Simulation summary

## CsYHgSe3 (Cmcm)
SCAN results
lattice constant a: 4.251 Å
lattice constant b: 16.078 Å
lattice constant c: 11.069 Å
expt.: a = 4.223, b = 15.839, c = 10.997 Å (153 K, diffraction, on the paper's own axes)

## calcite-type NiCO3
PBE+U results
formation energy: -1.57 eV/atom
expt.: formation enthalpy = -694.5 kJ/mol, or -1.44 eV/atom (298.15 K)